First-principles data

Ba2AuO3 (Immm)
functional: vdW-DF-cx
heat of formation: -2.1 eV/atom

SnVS2Te2 (P3m1)
functional: r²SCAN+D3(BJ)
heat of formation: -0.5 eV/atom

FeNi2Ge (Fm-3m)
functional: r2SCAN meta-GGA
heat of formation: -0.1 eV/atom
observed: FeNi2Ge (alloy, Pm-3m): formation enthalpy = -103.2 kJ/mol (high-temperature direct reaction calorimetry)

Sn4SrSe5 (Immm)
functional: PET-OMAD-S (machine-learned potential)
heat of formation: -0.8 eV/atom

Al4CdPdY2 (Amm2)
functional: LAK
remark: doubtful: it includes the strain energy of another functional's geometry
heat of formation: -0.5 eV/atom

BeNaP (P63/mmc)
functional: BEEF-vdW
heat of formation: -0.5 eV/atom

Pb5S2Se2Te (R3m)
functional: SG4
remark: doubtful: it includes the strain energy of another functional's geometry
heat of formation: -0.5 eV/atom

Zn2CuY3 (P-3m1)
functional: SOGGA
heat of formation: -0.3 eV/atom

AgCuHgSiTe4 (I-4)
functional: HSE06 hybrid DFT
heat of formation: -0.2 eV/atom

RhTlF6 (R-3)
functional: PET-MAD-S 1.6+D3(BJ) (machine-learned potential)
heat of formation: -1.9 eV/atom

V2WC2 (R-3m)
functional: DFT-LDA
heat of formation: -0.3 eV/atom

MgCdZn2Se3S (Cm)
functional: HSE06 hybrid DFT
heat of formation: -1.0 eV/atom